Calculated properties

Crystal & Symmetry & Case & measured & Method & Remark & Result \\
\hline
GaAlO$_{3}$ & R3c, rhombohedral & (11-20) facet, 7.4 Å film & - & PBE+D3 & - & E$_{vac}$ − E$_{CBM}$ 4.86 eV \\
phenacite-type trigermanium tetranitride & - & (0001) facet, 6.2 Å film & - & HSE06@PBE & - & calculated E$_{gap}$ 2.40 eV \\
Ti4PdPt3Si4 & P-43m & - & - & rSCAN & - & enthalpy of formation -0.95 eV atom⁻¹ \\
Si$_{4}$C$_{3}$Ge & Pmm2, orthorhombic & Cu$_\text{i}$[0], 32-atom cell, from the pure elements & - & DFT-PBEsol & - & E$_{f}$ 2.59 eV \\
In$_{2}$PAs & P-4m2, tetragonal & Cd$_\text{In}$, 6.25% Cd & - & DFT-PBEsol & - & unit cell dimension a 4.224 Å; c-axis lattice parameter 5.985 Å; average nearest-neighbor distance at the 4-coordinate dopant site 2.575 Å; relative change in volume per atom -0.304 % \\
CsRbO2 & Imm2 & (100) surface, 8.4 Å film & - & PBE+D4 & - & ionisation energy 1.86 eV \\
C54 TiGe2 & Fddd & (010) surface, 4.3 Å film & - & r2SCAN+rVV10 & - & DOS within ~0.2 eV of E$_{F}$ 0.607 states/eV per atom \\
TaSiC$_{2}$ & P6$_{3}$mc, hexagonal & Fe$_\text{Si}$, 1 in 8 & - & rSCAN & doubtful: it includes the strain energy of another functional's geometry & energy of substitution 1.09 eV \\
TiSiC$_{2}$ & R3m, rhombohedral & - & - & DFT-PBEsol & - & bulk elastic modulus 189 GPa \\
Mg$_{2}$TiGeO$_{6}$ & R3, rhombohedral & Vac$_\text{Mg}$[0] (site 2 of 2), 40-atom cell, from the pure elements & - & optB86b-vdW & doubtful: it includes the strain energy of another functional's geometry & E$_{f}$ 9.10 eV \\
α-ditantalum carbide & P-3m1, trigonal & (10-10) facet, 8.0 Å film & - & DFT-r2SCAN & - & workfunction 3.72 eV \\
NbMoSe$_{4}$ & Cm, monoclinic & ultrathin sheet, 1 layer & - & r2SCAN+D3(BJ)-ATM & - & calculated E$_{gap}$ 0.00 eV \\
4H-cadmium diiodide & P6$_{3}$mc, hexagonal & ultrathin sheet, 1 layer & - & HSE06@PBE & - & ionisation energy 6.88 eV \\
Au$_{2}$AgSn & Cmcm, orthorhombic & - & - & DFT-r2SCAN & doubtful: it includes the strain energy of another functional's geometry & enthalpy of formation -0.04 eV atom⁻¹ \\
GaSb (gallium(III) antimonide) & - & (110) facet, 12.8 Å film & - & PBE+D3(BJ) & doubtful: it includes the strain energy of another functional's geometry & surface energy γ 0.69 J/m^2 \\
Si$_{3}$C$_{2}$Ge & C222$_{1}$, orthorhombic & (110) facet, 9.1 Å film & - & DFT-PBEsol & - & E$_{vac}$ − E$_{CBM}$ 4.29 eV \\
GeBi$_{2}$S$_{2}$Te$_{2}$ & R-3m, rhombohedral & (10-11) facet, 3.5 Å film & - & DFT-PBE & doubtful & calculated E$_{gap}$ 0.00 eV \\
rock-salt PbTe & Fm-3m & (001) surface, 9.6 Å film & PbTe (cubic, Fm-3m): electron affinity = 4.6 eV (298 K) & DFT-r2SCAN & - & E$_{vac}$ − E$_{CBM}$ 3.58 eV \\
hcp elemental iron & - & (10-11) facet, 11.2 Å film & bulk Fe (Im-3m): band gap = 0 eV (a metal, no gap) & DFT-PBEsol & doubtful & calculated E$_{gap}$ 0.00 eV \\
Ti$_{2}$CrN$_{3}$ & Immm, orthorhombic & (001) facet, 8.8 Å film & - & DFT-r2SCAN & - & workfunction 3.19 eV \\
Ga$_{3}$AlO$_{6}$ & R3, rhombohedral & - & - & DFT-PBE & - & theoretical density 5.676 g/cm^3; average nearest-neighbour interatomic distance 1.925 Å; unit cell dimension a 4.995 Å; c-axis lattice parameter 13.49 Å; average distance d$_{avg}$ from Ga to the 6 nearest atoms 2.027 Å \\
BaCaTiNbO$_{6}$ & P4mm, tetragonal & - & - & RPBE & - & DOS within ~0.4 eV of E$_{F}$ 0.214 states/eV per atom \\
Sc$_{2}$CSe & R3m, rhombohedral & - & - & PW91 & - & calculated largest gap near E$_{F}$ 0.777 eV; calculated occupied-unoccupied gap 0.777 eV \\
TlGaTe$_{2}$ (thallium gallium ditelluride) & I4/mcm, tetragonal & - & - & PET-OMat-S (machine-learned potential) & - & enthalpy of formation -0.38 eV atom⁻¹ \\